First-principles data

We ran vdW-DF2 on orthorhombic Zr3PdPt2Zn3In3 (space group No. 44) and found that its DOS near E_F (about ±0.4 eV) is 0.440 states/eV per atom.
We ran r2SCAN on cotunnite (PbCl2) (space group Pnma) (at 8 GPa) and found that its bulk modulus B_0 is 75 GPa. Experiment gives PbCl2 (Pnma) a bulk modulus of 34 GPa (powder, high-pressure XRD equation of state).
We ran HISS on LaScGa2 (space group Fm-3m) and found that its DOS near E_F (about ±0.2 eV) is 0.349 states/eV per atom and its mean magnitude of the group velocity on the Fermi surface is 7.194 10⁵ m/s.
We ran HSE06+BSE on tetragonal K4TlF5 (space group No. 79) and found that its binding energy E_b of the lowest-energy direct exciton is 1.775 eV, its lowest bright exciton energy is 3.956 eV and its refractive index at 589 nm including excitonic effects is 1.739.